compound	space group	case	functional	result	observed
LaMg	#74	-	DFT (r2SCAN)	bulk resistivity at room temperature 62.6 uOhm cm	-
YInSc2Al2N6	#8	applied [001]–[010] shear of +4.5%	DFT (r2SCAN)	ΔE vs. the undeformed cell 11.93 meV/atom; shearing stress 7.616 GPa	-
Sn3GeSi10	#160	-	DFT (r2SCAN)	lattice parameter a 4.030 Å; c-axis length 69.31 Å; crystal density 3.627 g/cc; ⟨d_NN⟩ 2.402 Å	-
InGa2	C2/m	-	DFT-PBEsol	lattice parameter a 4.547 Å; cell length b 4.540 Å; c-axis length 6.324 Å; crystal density 6.911 g/cc; ⟨d_NN⟩ 2.914 Å; average bond length from Ga to its 13 closest atoms 3.107 Å	-
TiPd4	#87	at the lattice parameters of CrPd4	DFT (LDA)	D(E) averaged from about 0.2 eV below to about 0.2 eV above E_F 1.028 states/eV per atom	-
hcp Cd	-	-	DFT (r2SCAN)	cell volume per atom 22.2 Å³/atom	volume 21.59 Å³/atom (diffraction)
normal spinel Mg2SnO4	#227	-	sX-LDA	calculated smallest direct gap 3.524 eV	-
Sn2PbC	#122	-	DFT-PBEsol	D(E) averaged from about 0.4 eV below to about 0.4 eV above E_F 0.244 states/eV per atom; arithmetic mean of the Voigt and Reuss shear moduli 27.85 GPa; Young's modulus E in the Hill approximation 72.87 GPa; elastic stiffness c11 96.38 GPa; elastic stiffness c12 41.89 GPa; elastic stiffness c13 54.73 GPa	-